Simulation summary

Compound & Space group & System & Functional & Remark & Result & lab value \\
\hline
B2AsP & P-4m2 & - & GFN1-xTB (tight binding) & - & calculated E$_{gap}$ 1.47 eV & - \\
Sc3BiO & Pm-3m & - & DFT (PBEsol) & - & V/N 17.6 A^3/atom & - \\
RaNiCl6 & R-3m & - & DFT (r2SCAN) & - & arithmetic mean of the Voigt and Reuss shear moduli 11.18 GPa; E$_{VRH}$ 29.47 GPa; elastic modulus C$_{11}$ 36.57 GPa; elastic modulus C$_{12}$ 18.18 GPa; elastic modulus C$_{13}$ 17.32 GPa & - \\
Ta$_{8}$Nb$_{2}$Pd & C2/m, monoclinic & +0.8% uniaxial strain along [010] & DFT (r2SCAN) & - & longest Nb bond length in the first coordination shell 2.851 Å; average transverse strain -0.291 % & - \\
Pb2LaTaO6 & R-3 & - & DFT (PBEsol) & without LO-TO splitting & highest phonon wavenumber at q = 0 (without LO–TO splitting) 753 1/cm & - \\
Ca2IrPdZn & Imm2 & - & PET-OMat-S (machine-learned potential) & - & V/N 21.1 A^3/atom & - \\
SiH$_{3}$F$_{2}$NOS & P$\bar{1}$, triclinic & at 0.5 GPa & r²SCAN+D3(BJ) & - & calculated E$_{gap}$ 6.08 eV & - \\
InPd$_{2}$SnBi & C2/m, monoclinic & - & hybrid DFT (HSE06) & - & electronic density of states near the Fermi level (within about 0.2 eV) 0.334 states/eV per atom & - \\
Ca2Cd3Cu2 & C2/m & - & DFT (PBEsol) & - & electronic density of states near the Fermi level (within about 0.2 eV) 0.473 states/eV per atom & - \\
rhombohedral S & R-3 & at 8 GPa & DSH & - & calculated E$_{gap}$ 2.65 eV & S (Fddd) at ambient pressure: band gap 2.5 eV \\
titanium trisulfide & P2$_{1}$/m, monoclinic & +5.4% shear strain between [100] and [010] & LC-ωPBE & - & calculated E$_{gap}$ 5.63 eV & unstrained TiS3 (P21/m): band gap 1.07 eV (optical absorption) \\
SrCu$_{3}$Ge$_{4}$O$_{12}$ & Im$\bar{3}$, cubic & -1% biaxial strain in the (001) plane & hybrid DFT (HSE06) & - & V/N 9.4 A^3/atom & - \\
C$_{10}$H$_{10}$Fe & P2$_{1}$/c, monoclinic & at 4 GPa & evGW0@r²SCAN & - & calculated E$_{gap}$ 4.98 eV & - \\
MnNiSn & Cmcm, orthorhombic & - & DFT (r2SCAN) & - & electronic density of states near the Fermi level (within about 0.4 eV) 0.535 states/eV per atom; spin polarization around the Fermi energy -44.45 %; maximum atom-resolved spin moment 3.896 Bohr magnetons & - \\
Gd2CN2O2 & P-3m1 & -0.8% biaxial strain in the (0001) plane & DFT (PBEsol) & - & V/N 14.1 A^3/atom & - \\
TaHf$_{2}$Cr$_{4}$Mo & Pmmm, orthorhombic & on the lattice of TaNb2Cr4Mo & LAK & - & electronic density of states near the Fermi level (within about 0.2 eV) 1.068 states/eV per atom & - \\
Al$_{4}$PAsBiSb & Pm, monoclinic & - & mBJ & doubtful & effective mass of electrons 0.20 m_0 & - \\
lithium monoboride & P6$_{3}$/mmc, hexagonal & on the lattice of RhB & DFT (PBEsol) & - & frequency of the lowest Γ-point optical mode (negative values denote imaginary frequencies) -451.8 1/cm & - \\
TbOF & R-3m & - & DFT (PBEsol) & - & maximum atom-resolved spin moment 5.817 Bohr magnetons & - \\
IrCoRhAl4 & Amm2 & +2% biaxial strain in the (001) plane & optB86b-vdW & - & electronic density of states near the Fermi level (within about 0.2 eV) 0.471 states/eV per atom & - \\
BaBiSe$_{2}$F & P4/nmm, tetragonal & +1% uniaxial strain along [110] & DFT (PBEsol) & - & effective mass of electrons 0.14 m_0 & - \\
Sc$_{3}$Al & Pm$\bar{3}$m, cubic & on the lattice of Sc3Sn & DFT (PBEsol) & - & elastic modulus C$_{44}$ 48.59 GPa; Poisson's ratio (Hill) 0.214; longitudinal wave speed c$_{L}$ in a polycrystal 6.022 km s⁻¹; isotropic aggregate V$_{S}$ 3.633 km s⁻¹; Debye temperature from elastic constants 427.3 K & - \\
Ca$_{2}$NiAu$_{3}$Ga$_{4}$ & P$\bar{4}$m2, tetragonal & - & TASK & - & electronic density of states near the Fermi level (within about 0.2 eV) 0.387 states/eV per atom & - \\
FeCo10Ni & Pmm2 & at 5 GPa & hybrid DFT (HSE06) & doubtful: the cell isn't fully relaxed & calculated E$_{gap}$ 0.00 eV & - \\
CsPdO$_{6}$Br & P312, trigonal & +2.25% biaxial strain in the (11-20) plane & hybrid DFT (HSE06) & - & V/N 16.9 A^3/atom & - \\
W4Se5Te3 & P3m1 & +2% biaxial strain in the (0001) plane & rev-vdW-DF2 & - & elastic strain energy 9.323 meV per atom; ⟨σ$_{∥}$⟩ (tension positive) 3.490 GPa & - \\
Ti$_{2}$Cr & I4/mmm, tetragonal & - & DFT-LDA & - & electronic density of states near the Fermi level (within about 0.2 eV) 1.709 states/eV per atom; average electron speed at the Fermi level 2.512 10⁵ m/s & - \\
Ti2Ag3 & I4/mmm & at 5 GPa & PBEsol+DMFT & - & maximum PM-phase persistent d-shell moment 0.601 Bohr magnetons; max. d-shell μ$_{inst}$ 1.774 Bohr magnetons; quasiparticle mass enhancement 1.565 & - \\
ordered Pd$_{2}$Al$_{1.5}$Ga$_{1.5}$ & P2/c, monoclinic & - & PET-OMAD-S (machine-learned potential) & - & ΔH$_{f}$ -0.68 eV/atom & - \\
U$_{4}$Te$_{3}$O$_{4}$ & I4/mmm, tetragonal & +3% uniaxial strain along [001] & DFT (r2SCAN) & doubtful & electronic density of states near the Fermi level (within about 0.4 eV) 0.924 states/eV per atom; spin polarization around the Fermi energy 99.00 % & - \\
MgErIr4 & F-43m & - & DFT (r2SCAN) & - & electronic density of states near the Fermi level (within about 0.2 eV) 0.890 states/eV per atom; spin polarization around the Fermi energy -4.62 %; maximum atom-resolved spin moment 2.877 Bohr magnetons & - \\
GeTiO3 & Amm2 & - & DFT (r2SCAN) & doubtful & effective mass of electrons 1.21 m_0 & - \\